Calculations on N substituting for C (next to 3 Nb and 1 Si) in NbSiC2 (P3m1) (6.25% N) with r2SCAN yield a unit-cell edge length a of 3.210 Å, a cell length c of 10.94 Å, a ⟨d⟩ from the doped site to its 4 NNs of 2.006 Å and an atomic volume change ΔΩ/Ω_0 of -0.740 %.
With PBE, we obtain for GdN (0 0 1) (Fm-3m) (d_slab = 15.0 Å) a computed energy gap of 0.00 eV. In the lab, GdN (Fm-3m) shows a band gap of 0.95 eV (film, 95 nm, optical absorption).
Calculations on W3MoTe8 (Pmm2) with rev-vdW-DF2 yield a unit-cell edge length a of 3.536 Å, a length of lattice vector b of 14.09 Å and a cell length c of 6.126 Å.
With PBEsol, we obtain for Al at the Zn position (12-fold site) in Ag5Zn8 (I-43m) (sublattice concentration 1/16) a unit-cell edge length a of 9.236 Å, a ⟨d⟩ from the doped site to its 12 NNs of 2.813 Å and an atomic volume change ΔΩ/Ω_0 of 0.309 %.
Calculations on a 2D sheet of In4Br3Cl with PBE (remark: doubtful) yield an E_vac − E_VBM of 4.87 eV.
Calculations on LuSi2TaO8 (I-4m2) with HSE06@PBE yield a computed energy gap of 5.58 eV.
With r2SCAN, we obtain for the (100) surface of TaWSi4 (C2/m) (8.0 Å film) a N(E) within ~0.2 eV of E_F of 0.499 states/eV per atom.
Calculations on a neutral W-on-Se antisite in W2S3Se (P3m1) (24-atom cell) with rev-vdW-DF2 yield a computed energy separation between the highest filled and lowest empty states of 0.000 eV.
Calculations on a neutral Cd vacancy in Cd2ZnS2Se (I-4m2) (30-atom cell, from the pure elements) with PBEsol+D3(BJ) (remark: doubtful: it includes the strain energy of another functional's geometry) yield a formation enthalpy of 3.43 eV.
Calculations on Fe2CoAu (Pmmm) with LDA yield a N(E) within ~0.2 eV of E_F of 0.832 states/eV per atom, an average band velocity magnitude at E_F of 3.093 10⁵ m/s, a spin polarization P close to the Fermi level of -55.87 % and a maximum site-projected spin moment of 2.624 μ_B.
Calculations on Ti2Ga (P63/mmc) with PBEsol yield a N(E) within ~0.2 eV of E_F of 1.154 states/eV per atom.
Calculations on Sn3Si (I-42d) with GFN1-xTB (tight binding) yield a mixing enthalpy (reference states: Sn and Si, both in space group I41/amd) of -153.6 meV atom⁻¹.
Calculations on NbC (1 1 0) (F-43m) (d_slab = 13.7 Å) with PBE yield a work function of 3.92 eV. Experimentally, NbC (Fm-3m) has a work function of 4.02 eV (298 K).
Calculations on KIn2Ga2 (I4/mmm) with PBE (remark: doubtful: it includes the strain energy of another functional's geometry) yield a formation energy per atom of -0.13 eV atom⁻¹.
With LDA, we obtain for P substituting for Pb in Sn2PbSi5 (Cm) (1 in 4) a N(E) within ~0.4 eV of E_F of 0.161 states/eV per atom.
With r2SCAN, we obtain for rutile (TiO2) (remark: doubtful: it includes the strain energy of another functional's geometry) a formation energy per atom of -3.36 eV atom⁻¹. Experimentally, it has a formation enthalpy of -945 kJ/mol (rutile, 298 K).